DFT results

BaNb<sub>3</sub>O<sub>6</sub> (R3m) / PBEsol / volume: 12.2 Å^3/atom [measured: volume 13.19 Å³/atom (diffraction)]